Simulation summary

RbKRe4As4 [C2/m], (010) plane strained biaxially by +1%; DFT (LDA); volume per atom: 21.5 Å³/atom
FePtPd6 [P4/mmm], lattice parameters set to FePtNi6 values; RPBE; average DOS within approximately ±0.2 eV of the Fermi level: 0.955 states/eV per atom; spin polarization near the Fermi level: -1.93 %; highest spin magnetic moment among all atomic sites: 2.847 μB
Ge2BiSb3Te8 [Pm]; DFT-PBEsol; formation energy per atom: -0.01 eV/atom
brookite titania [Pbca], (001) plane strained biaxially by -0.5%; RPBE; calculated bandgap: 2.37 eV [experimental value: unstrained TiO2 (brookite, Pbca): band gap 3.0 eV]
Ga2AsBr [R3m]; rev-vdW-DF2 (remark: doubtful); directional harmonic mean hole mass ⟨1/m_h*⟩⁻¹: 0.566 mₑ
BeZnTe2 [P3m1]; HSE06@PBE; calculated bandgap: 2.45 eV
RuIr [Pm-3m]; DFT (LDA); net spin moment: 0.14 μ_B/atom
NiAs-type chromium(II) telluride [P6_3/mmc], (11-20) plane strained biaxially by +2.4%; BLYP; average DOS within approximately ±0.2 eV of the Fermi level: 0.716 states/eV per atom; spin polarization near the Fermi level: 34.51 %; highest spin magnetic moment among all atomic sites: 3.390 μB [experimental value: unstrained CrTe (NiAs type, P63/mmc): ordered moment 2.45 μB (for Cr)]
TiReSi [P-62m], uniaxial strain ε = +1% along [0001]; DFT-PBE; ⟨ε_⊥⟩: -0.242 %
Cd5SSe2Te2 [R3m], -1.5% biaxial strain in the (0001) plane; DFT-PBE; a-axis lattice constant: 4.399 Å; lattice constant c: 55.42 Å; ρ: 5.403 g/cm^3; average nearest-neighbor distance: 2.675 Å; minimum distance from Se to its nearest neighbors: 2.668 Å; maximum distance from Se to its first-shell neighbors: 2.693 Å
carborundum [P3m1], under an applied pressure of 1.5 GPa; EDIP (force field); volume per atom: 10.3 Å³/atom [experimental value: SiC (R3m) at ambient pressure: volume 10.36 Å³/atom (diffraction)]
Ba2ZrTiO6 [P4mm], +2% uniaxial deformation along [100], cell otherwise fixed; rigid-ion Morse (force field) (remark: doubtful); E_strain: 5.110 meV atom⁻¹; uniaxial stress σ (positive in tension): 5.812 GPa
ReSSe [R3m]; PBE+D3(BJ); volume per atom: 18.0 Å³/atom
CeCuBi [F-43m]; DFT (r2SCAN); net spin moment: 0.35 μ_B/atom
InCuSn2 [P-6m2]; PET-OMat-S (machine-learned potential); formation energy per atom: 0.04 eV/atom
Sc4GaN5 [Immm]; SevenNet-0 (machine-learned potential); G_VRH: 113.5 GPa; VRH Young's modulus: 287.7 GPa; ν_VRH: 0.268; longitudinal sound velocity v_l (polycrystalline): 8.659 km s⁻¹; polycrystalline transverse sound velocity: 4.877 km s⁻¹; Debye temperature Θ_D from the average sound velocity: 723.6 K